DFT results

With DFT-PBEsol, we obtain for AlB2-type hafnium diboride [P6/mmm, No. 191] a lattice constant a of 3.128 Å and a lattice constant c of 3.454 Å. In the lab, it shows a = 3.14, c = 3.47 Å (C32).

With DFT-PBE, we obtain for a Ga-for-Si substitution (Ga_Si) in zinc metasilicate (ZnSiO3) [R32, No. 155] (12.5% Ga) a lattice constant a of 4.990 Å, a lattice constant c of 13.01 Å, a mean distance from the doped site to its 6 nearest neighbours of 2.014 Å and a change in volume per atom of 1.704 %.

With PBE+D3(BJ), we obtain for Bi substituting for Te (site 1 of 4) in WMoS2Te2 [P3m1] (1 in 12) a lattice constant a of 3.315 Å, a lattice constant c of 25.76 Å, a mean distance from the doped site to its 3 nearest neighbours of 2.878 Å and a change in volume per atom of -0.106 %.

With PBE+D3(BJ), we obtain for WMoTe4 [Pm] a lattice constant a of 6.288 Å, a lattice constant b of 3.488 Å, a lattice constant c of 13.42 Å, a density of 8.915 g/cm³, a mean distance to the nearest neighbour of 2.740 Å and a β of the conventional cell of 90.17 °.

Calculations on LaSbTe [P4/nmm, No. 129] with DFT-PBEsol yield a lattice constant a of 4.356 Å, a lattice constant c of 9.478 Å, a density of 7.169 g/cm³, a mean distance to the nearest neighbour of 3.166 Å and a shortest distance between two atoms of 3.080 Å. When it is measured, a = 4.399, c = 9.566 Å (single crystal, 273 K, single-crystal X-ray diffraction).

Calculations on IrNb3 [Pm-3n, No. 223] with DFT-PBEsol yield a lattice constant a of 5.110 Å. In experiments on it, a = 5.135 Å (A15).

With DFT-PBE, we obtain for a (0001) film of Co (about 14 Å thick) a lattice constant a of 2.496 Å, a mean distance to the nearest neighbour of 2.444 Å and a height between the outermost atoms of 12.01 Å.

With DFT-PBE, we obtain for a Bi-for-Se substitution (Bi_Se) in a sheet of SSeSi (1 in 12) a lattice constant a of 3.401 Å, a height between the outermost atoms of 3.288 Å, a mean distance from the doped site to its 3 nearest neighbours of 2.859 Å and a change in area per atom of -0.234 %.

Calculations on O substituting for N (next to 1 Hf and 5 Ti) in HfTi3N4 [Cmmm] (25% O) with DFT-r2SCAN yield a lattice constant a of 6.121 Å, a lattice constant b of 8.662 Å, a lattice constant c of 3.082 Å, a mean distance from the doped site to its 6 nearest neighbours of 2.266 Å and a change in volume per atom of 1.295 %.

With DFT-PBEsol, we obtain for a Cd-for-Al substitution (Cd_Al) (site 1 of 3) in Al3N4Sc [P3m1, No. 156] (1 in 12) a lattice constant a of 3.220 Å, a lattice constant c of 10.40 Å, a mean distance from the doped site to its 4 nearest neighbours of 2.179 Å and a change in volume per atom of 2.808 %.

Calculations on Cd2Hg2S3Se [P3m1, No. 156] with DFT-PBE yield a lattice constant a of 4.264 Å, a lattice constant c of 13.91 Å, a density of 6.072 g/cm³, a mean distance to the nearest neighbour of 2.593 Å and a shortest distance between two atoms of 2.569 Å.

Calculations on Ga substituting for Zn (site 2 of 4) in Mg2Zn4S3Se3 [P3m1] (1 in 12) with DFT-r2SCAN yield a lattice constant a of 3.985 Å, a lattice constant c of 19.57 Å, a mean distance from the doped site to its 4 nearest neighbours of 2.536 Å and a change in volume per atom of 1.166 %.

Calculations on a Sb-for-Ge substitution (Sb_Ge) in GeO4Sn [Cmmm, No. 65] (1 in 4) with DFT-PBE yield a lattice constant a of 6.645 Å, a lattice constant b of 6.730 Å, a lattice constant c of 3.144 Å, a mean distance from the doped site to its 6 nearest neighbours of 2.058 Å and a change in volume per atom of 5.024 %.

Calculations on a Pb-for-In substitution (Pb_In) (site 3 of 3) in AlGa2In3Sb6 [P3m1, No. 156] (1 in 9) with DFT-r2SCAN yield a lattice constant a of 4.517 Å, a lattice constant c of 22.10 Å, a mean distance from the doped site to its 4 nearest neighbours of 2.923 Å and a change in volume per atom of 1.168 %.

Calculations on a Bi-for-Si substitution (Bi_Si) (site 2 of 2) in Ge3Si [P3m1, No. 156] (under -0.75% of biaxial strain in the (0001) plane, 12.5% Bi) with DFT (LDA) yield a lattice constant a of 3.892 Å, a lattice constant c of 13.08 Å, a mean distance from the doped site to its 4 nearest neighbours of 2.653 Å and a change in volume per atom of 1.358 %.

With DFT-PBEsol, we obtain for a vanadium-for-W substitution (site 2 of 4) in Ge3Si5W4 [Cm, No. 8] (1 in 12) a lattice constant a of 8.577 Å, a lattice constant b of 3.231 Å, a lattice constant c of 12.57 Å, a mean distance from the doped site to its 10 nearest neighbours of 2.623 Å and a change in volume per atom of -0.432 %.